Computed values

Crystal, Symmetry, Case, Theory, Remark, Result, measured
In₈CuAu, C222, "biaxial ε_∥ = -3%, (001) plane", PBEsol, -, a-axis lattice constant 6.006 Å; unit-cell edge length b 11.57 Å; cell parameter along the c axis 6.491 Å; mass density 8.679 g cm⁻³; avg. NN distance r_NN 2.706 Å; minimum distance from Cu to its nearest neighbors 2.671 Å, -
MgSrH₄, Cmc2₁, external pressure of 2 GPa, PBE, -, a-axis lattice constant 3.931 Å; unit-cell edge length b 13.27 Å; cell parameter along the c axis 5.498 Å; mass density 2.687 g cm⁻³; avg. NN distance r_NN 1.984 Å, "MgSrH4 (Cmc21): a = 3.966, b = 13.685, c = 5.575 Å (295 K, neutron powder diffraction, on the paper's own axes)"
ordered Mg₀.₅Zn₀.₅O, P3m1, uniaxial [11̄00] strain of -0.5%, PBE, -, a-axis lattice constant 3.289 Å; cell parameter along the c axis 5.216 Å; mass density 4.121 g cm⁻³; avg. NN distance r_NN 1.994 Å; minimum distance from Zn to its nearest neighbors 2.007 Å; distance from Zn to its farthest first-shell neighbor 2.009 Å, -
TaTiSi₄, P2₁/m, "biaxial ε_∥ = +1%, (001) plane", LDA, -, a-axis lattice constant 7.062 Å; unit-cell edge length b 3.592 Å; cell parameter along the c axis 6.972 Å; mass density 6.619 g cm⁻³; avg. NN distance r_NN 2.494 Å; minimum distance from Ta to its nearest neighbors 2.607 Å, -
ordered Ge₀.₅Si₀.₅O₂, Cmmm, uniaxial [001] strain of +1.2%, PBEsol, -, a-axis lattice constant 6.027 Å; unit-cell edge length b 6.100 Å; cell parameter along the c axis 2.812 Å; mass density 5.290 g cm⁻³; avg. NN distance r_NN 1.807 Å; minimum distance from Ge to its nearest neighbors 1.866 Å, -
Co4NiSi10, R-3m, -4.5% biaxial strain in the (10-10) plane, PBE, -, a-axis lattice constant 3.876 Å; cell parameter along the c axis 44.44 Å; mass density 5.196 g cm⁻³; avg. NN distance r_NN 2.245 Å; minimum distance from Si to its nearest neighbors 2.214 Å; distance from Si to its farthest first-shell neighbor 2.775 Å, -
ordered Hf₀.₂₅Ti₀.₇₅O₂, Cmmm, uniaxial [100] strain of -1%, PBE, -, a-axis lattice constant 6.556 Å; unit-cell edge length b 6.660 Å; cell parameter along the c axis 6.101 Å; mass density 5.612 g cm⁻³; avg. NN distance r_NN 1.976 Å; minimum distance from Ti to its nearest neighbors 1.950 Å, -
MgCaPBr, R3m, -, PBE+D3(BJ), -, a-axis lattice constant 4.050 Å; cell parameter along the c axis 20.07 Å; mass density 3.062 g cm⁻³; avg. NN distance r_NN 2.728 Å, -
ordered Cd₀.₅Hg₀.₅Te, P3m1, -, r²SCAN, -, a-axis lattice constant 4.640 Å; cell parameter along the c axis 7.606 Å; mass density 6.653 g cm⁻³; avg. NN distance r_NN 2.843 Å, -
ordered InP₀.₅As₀.₅, P3m1, "biaxial ε_∥ = +2%, (0001) plane", r²SCAN, -, a-axis lattice constant 4.332 Å; cell parameter along the c axis 20.57 Å; mass density 4.999 g cm⁻³; avg. NN distance r_NN 2.600 Å; minimum distance from In to its nearest neighbors 2.563 Å; distance from In to its farthest first-shell neighbor 2.650 Å, -
NiCoMn₂, Pmmm, "biaxial ε_∥ = -1%, (001) plane", PBEsol, -, a-axis lattice constant 2.433 Å; unit-cell edge length b 3.488 Å; cell parameter along the c axis 4.944 Å; mass density 9.005 g cm⁻³; avg. NN distance r_NN 2.433 Å; minimum distance from Mn to its nearest neighbors 2.433 Å, -
ilmenite-type ZnGeO₃, R3̄, -, PBEsol, -, a-axis lattice constant 4.984 Å; cell parameter along the c axis 13.83 Å; mass density 6.230 g cm⁻³; avg. NN distance r_NN 1.903 Å; minimum distance from Ge to its nearest neighbors 1.881 Å; distance from Ge to its farthest first-shell neighbor 1.941 Å, "a = 4.957, c = 13.86 Å (ilmenite type, high-pressure phase)"
Mn₂BaSb₂, I4/mmm, uniaxial [110] strain of -1.2%, PBEsol, not the ground state, a-axis lattice constant 4.417 Å; cell parameter along the c axis 12.64 Å; mass density 6.609 g cm⁻³; avg. NN distance r_NN 2.823 Å; minimum distance from Mn to its nearest neighbors 2.644 Å; distance from Mn to its farthest first-shell neighbor 2.644 Å, "unstrained Mn2BaSb2 (tetragonal ThCr2Si2-type, I4/mmm): a = 4.397, c = 14.33 Å (single crystal, 300 K, single-crystal XRD)"
Ti₂ZrSr₃O₉, P3̄m1, "biaxial ε_∥ = +1.5%, (112̄0) plane", PBEsol, -, a-axis lattice constant 5.663 Å; cell parameter along the c axis 7.001 Å; mass density 5.137 g cm⁻³; avg. NN distance r_NN 2.123 Å; minimum distance from Sr to its nearest neighbors 2.752 Å; distance from Sr to its farthest first-shell neighbor 2.984 Å, -
Al₃Ni₃Zr₂Hf, Amm2, "biaxial ε_∥ = +1.5%, (001) plane", PBE, -, a-axis lattice constant 3.560 Å; unit-cell edge length b 12.06 Å; cell parameter along the c axis 6.797 Å; mass density 7.034 g cm⁻³; avg. NN distance r_NN 2.581 Å; minimum distance from Hf to its nearest neighbors 2.737 Å, -
SrKCl₃, P4/mbm, -, PBE, -, a-axis lattice constant 7.740 Å; cell parameter along the c axis 5.691 Å; mass density 2.270 g cm⁻³; avg. NN distance r_NN 2.968 Å, -
PbAg₂O₂, C2/c, -, PBE, -, a-axis lattice constant 8.796 Å; unit-cell edge length b 9.128 Å; cell parameter along the c axis 6.232 Å; mass density 8.089 g cm⁻³; avg. NN distance r_NN 2.144 Å; interaxial angle β in the conventional cell 131.7 degrees, "b = 8.704 Å (crystal structure refinement, on the paper's own axes)"
GaTe, -, two-dimensional crystal, PBEsol, -, a-axis lattice constant 4.065 Å; unit-cell edge length b 23.46 Å; avg. NN distance r_NN 2.545 Å; height difference Δz between the highest and lowest atoms 5.455 Å; minimum distance from Ga to its nearest neighbors 2.433 Å; distance from Ga to its farthest first-shell neighbor 2.679 Å, -
HgSnS₂, P6̄m2, -, rev-vdW-DF2, -, a-axis lattice constant 4.131 Å; cell parameter along the c axis 16.23 Å; mass density 5.306 g cm⁻³; avg. NN distance r_NN 2.572 Å, -
HgLiP, F4̄3m, -, PBE, -, a-axis lattice constant 6.160 Å; mass density 6.778 g cm⁻³; avg. NN distance r_NN 2.667 Å; minimum distance from Hg to its nearest neighbors 2.667 Å; distance from Hg to its farthest first-shell neighbor 2.667 Å, -
NiFe₃B₂, Fmm2, "biaxial ε_∥ = -1%, (001) plane", LDA, -, a-axis lattice constant 4.051 Å; unit-cell edge length b 6.860 Å; cell parameter along the c axis 7.110 Å; mass density 8.331 g cm⁻³; avg. NN distance r_NN 2.080 Å; minimum distance from Fe to its nearest neighbors 2.084 Å, -
bcc In, -, -, PBEsol, -, a-axis lattice constant 3.705 Å; mass density 7.495 g cm⁻³; avg. NN distance r_NN 3.209 Å, "In (face-centred tetragonal, I4/mmm): density = 7.3 g/cm³ (293.2 K)"
Co₃Er₂Ge₅, C2/c, -, PBE, -, a-axis lattice constant 11.00 Å; unit-cell edge length b 11.77 Å; cell parameter along the c axis 5.711 Å; interaxial angle β in the conventional cell 119.1 degrees, -
TiSnBa₂O₆, P4/mmm, -, PBEsol, -, a-axis lattice constant 4.067 Å; cell parameter along the c axis 8.097 Å; mass density 6.659 g cm⁻³; avg. NN distance r_NN 2.166 Å; minimum distance from O to its nearest neighbors 1.947 Å; distance from O to its farthest first-shell neighbor 2.102 Å, -
CrMo₅Ti₂N₈, P3m1, "biaxial ε_∥ = +1%, (0001) plane", PBE, -, a-axis lattice constant 2.878 Å; cell parameter along the c axis 22.16 Å; mass density 7.728 g cm⁻³; avg. NN distance r_NN 2.141 Å; minimum distance from N to its nearest neighbors 2.080 Å; distance from N to its farthest first-shell neighbor 2.249 Å, -
SnZrSe₄, -, "two-dimensional crystal, uniaxially strained by -1% along a shortest lattice vector", PBEsol, -, a-axis lattice constant 3.675 Å; unit-cell edge length b 6.699 Å; avg. NN distance r_NN 2.677 Å; height difference Δz between the highest and lowest atoms 3.208 Å; minimum distance from Zr to its nearest neighbors 2.668 Å; distance from Zr to its farthest first-shell neighbor 2.712 Å, -
AlZr₂Ti, R3̄m, uniaxial [112̄0] strain of -1.6%, PBE, -, a-axis lattice constant 4.868 Å; cell parameter along the c axis 11.80 Å; mass density 5.375 g cm⁻³; avg. NN distance r_NN 2.946 Å; minimum distance from Al to its nearest neighbors 2.953 Å; distance from Al to its farthest first-shell neighbor 2.960 Å, -
ZnMg₂CdS₃Se, Cm, "biaxial ε_∥ = -2.4%, (001) plane", r²SCAN, -, a-axis lattice constant 7.911 Å; unit-cell edge length b 7.902 Å; cell parameter along the c axis 5.859 Å; mass density 3.641 g cm⁻³; avg. NN distance r_NN 2.408 Å; minimum distance from S to its nearest neighbors 2.353 Å, -
InCuAu₂Sb, P3m1, -, r²SCAN, -, a-axis lattice constant 4.541 Å; cell parameter along the c axis 5.716 Å; mass density 11.29 g cm⁻³; avg. NN distance r_NN 2.713 Å, -
ReSTe, P6̄m2, external pressure of 6 GPa, PBE+D3(BJ), -, a-axis lattice constant 3.228 Å; cell parameter along the c axis 12.22 Å; mass density 10.41 g cm⁻³; avg. NN distance r_NN 2.539 Å; minimum distance from Re to its nearest neighbors 2.386 Å; distance from Re to its farthest first-shell neighbor 2.692 Å, -
Bi₂PbMg, P4/mmm, "biaxial ε_∥ = +1.2%, (001) plane", PBEsol, -, a-axis lattice constant 4.072 Å; cell parameter along the c axis 6.894 Å; mass density 9.436 g cm⁻³; avg. NN distance r_NN 3.268 Å; minimum distance from Pb to its nearest neighbors 3.427 Å; distance from Pb to its farthest first-shell neighbor 3.447 Å, -
ordered CdS₀.₇₅Te₀.₂₅, Cm, external pressure of 4 GPa, PBE, -, a-axis lattice constant 15.54 Å; unit-cell edge length b 4.228 Å; cell parameter along the c axis 7.253 Å; mass density 5.289 g cm⁻³; avg. NN distance r_NN 2.548 Å; average nearest-neighbor distance at the 4-coordinate Cd site 2.587 Å, -